| crystal | symmetry | system | method | remark | result | experimental value |
|---|---|---|---|---|---|---|
| tetragonal PtPdCdGe2 | #119 | - | DFT (PBEsol) | without LO-TO splitting | top optical phonon 286 cm⁻¹ | - |
| ZrTiVN<sub>3</sub> | #156 | +0.8% (0001) biaxial strain | DFT-LDA | - | theoretical band gap 0.00 eV | - |
| C<sub>2</sub>H<sub>5</sub>F<sub>6</sub>N<sub>2</sub>Sb | #14 | - | DFT-LDA | - | energy of formation -1.27 eV per atom | - |
| Be<sub>2</sub>Cd<sub>3</sub>Se<sub>3</sub>Te<sub>2</sub> | #160 | - | r2SCAN meta-GGA | - | density 5.341 g/cm³; mean distance to the nearest neighbour 2.458 Å; lattice constant a 4.182 Å; lattice constant c 52.18 Å; mean distance from the Be site to its 4 nearest neighbours 2.434 Å | - |
| AgCuAuSn | #47 | - | r2SCAN meta-GGA | - | energy of formation 0.06 eV per atom | - |
| In<sub>2</sub>Al<sub>4</sub>As<sub>3</sub>Bi<sub>3</sub> | #156 | same cell size and shape as In<sub>2</sub>Al<sub>4</sub>As<sub>3</sub>Sb<sub>3</sub> | r2SCAN meta-GGA | - | shear modulus (Hill average) 27.09 GPa; Young's modulus (Hill average) 71.02 GPa; elastic constant C11 102.5 GPa; elastic constant C12 44.61 GPa; elastic constant C13 37.92 GPa; elastic constant C33 117.6 GPa | - |
| Ge3SnHf2O9 | P4/mmm | at 1.5 GPa | HSE06@PBE | - | theoretical band gap 2.83 eV | - |
| Sn<sub>3</sub>Ge<sub>2</sub>SiN<sub>8</sub> | #160 | - | HSE06 hybrid DFT | - | mean electron mass 0.24 electron masses | - |
| LiLuNiSn | #216 | - | HSE06 hybrid DFT | - | theoretical smallest direct gap 1.071 eV; hole mass (harmonic mean over directions) 0.213 m_e | - |
| La<sub>3</sub>NiGa<sub>5</sub> | #189 | - | PBEsol+DMFT | - | largest lasting moment of a d shell in the paramagnet 0.066 μB; largest instantaneous moment of a d shell 1.034 μB; mass enhancement of the quasiparticles 1.080 | - |
| ReB3 | R-3m | +1.5% biaxial strain in the (0001) plane | DFT-LDA | - | density of states within about 0.2 eV of the Fermi level 0.354 states/eV per atom | - |
| Ge<sub>2</sub>TeSe<sub>6</sub> | #162 | - | PBEsol+SOC | - | density of states within about 0.2 eV of the Fermi level 0.169 states/eV per atom | - |
| Sc2Ga4AlInO12 | C2 | +1% uniaxial strain along [100] | r2SCAN meta-GGA | - | theoretical band gap 3.35 eV | - |
| Ti<sub>2</sub>NbN<sub>3</sub> | #71 | -3% (010) biaxial strain | BLYP | - | density of states within about 0.2 eV of the Fermi level 0.431 states/eV per atom | - |
| PuRh<sub>3</sub> | #221 | - | r2SCAN meta-GGA | - | volume 15.6 Å³ per atom | volume 16.51 Å³/atom (diffraction) |
| CsRb2Ag3BiSb | R3m | - | PET-OMat-S (machine-learned potential) | - | volume 37.1 Å³ per atom | - |
| UAgGa | #194 | - | r2SCAN meta-GGA | - | net moment 1.07 μB per atom | - |
| HgSbTe<sub>2</sub> | #38 | - | r2SCAN meta-GGA | - | volume 30.0 Å³ per atom | - |
| MoTlOCl<sub>4</sub> | #5 | - | rev-vdW-DF2 | - | net moment 0.14 μB per atom | - |
| IrWO4 | I41md | +0.8% uniaxial strain along [100] | DFT (PBEsol) | - | density of states within about 0.4 eV of the Fermi level 0.502 states/eV per atom; energy relative to the unstrained cell 0.521 meV/atom; uniaxial stress, positive in tension 2.079 GPa | - |
| Li<sub>2</sub>UO<sub>4</sub> | #139 | - | HSE06 hybrid DFT | - | energy of formation -2.69 eV per atom | Li2UO4 (Pnma): formation enthalpy -1968.2 kJ/mol (298.15 K, weighted average of two calorimetric cycles, solution calorimetry) |
| InGa<sub>5</sub>Al<sub>2</sub>As<sub>8</sub> | #5 | P = 3 GPa | GLLB-SC | - | mean electron mass 0.09 electron masses | - |
| Cd2Zn4S2TeSe3 | Cm | - | r2SCANh | - | theoretical smallest direct gap 1.815 eV | - |
| Hf<sub>6</sub>FeGa<sub>2</sub> | #189 | P = 8 GPa | DFT (PBEsol) | - | density of states within about 0.2 eV of the Fermi level 0.991 states/eV per atom | - |
| Mn<sub>7</sub>NiN<sub>2</sub> | #123 | - | MACE-MPA-0 (machine-learned potential) | - | shear modulus (Hill average) 103.8 GPa; Young's modulus (Hill average) 251.6 GPa; elastic constant C11 305.9 GPa; elastic constant C12 70.61 GPa; elastic constant C13 65.61 GPa; elastic constant C33 295.1 GPa | - |
| Sc<sub>3</sub>VN<sub>4</sub> | #13 | - | r2SCAN meta-GGA | - | energy of formation -1.96 eV per atom | - |
| Mg<sub>2</sub>NiAl | #194 | - | MS-PBEl | - | density of states within about 0.2 eV of the Fermi level 0.337 states/eV per atom | - |
| Ca<sub>3</sub>Hg<sub>3</sub>As<sub>2</sub>Sb | #189 | - | r2SCAN meta-GGA | - | volume 25.7 Å³ per atom | - |
| C<sub>18</sub>H<sub>12</sub>Br<sub>4</sub> | #2 | - | r2SCAN+D4 | - | theoretical band gap 1.47 eV | - |
| N<sub>3</sub>Cl | #36 | P = 1 GPa | r2SCAN meta-GGA | doubtful | hole mass (harmonic mean over directions) 6.245 m_e | - |
| Cr<sub>7</sub>Sn | #200 | - | HSE06 hybrid DFT | - | energy of formation 1.20 eV per atom | - |
| FeCo<sub>7</sub> | #225 | +1% (001) biaxial strain | DFT (PBEsol) | - | density of states within about 0.2 eV of the Fermi level 1.064 states/eV per atom; spin polarisation near the Fermi level -68.34 %; largest spin moment on one atom 2.491 μB; magnetocrystalline anisotropy (positive for an easy axis) 0.005 meV/atom; magnetocrystalline anisotropy per volume (positive for an easy axis) 0.073 MJ/m³; orbital moment of the most magnetic element 0.051 μB | - |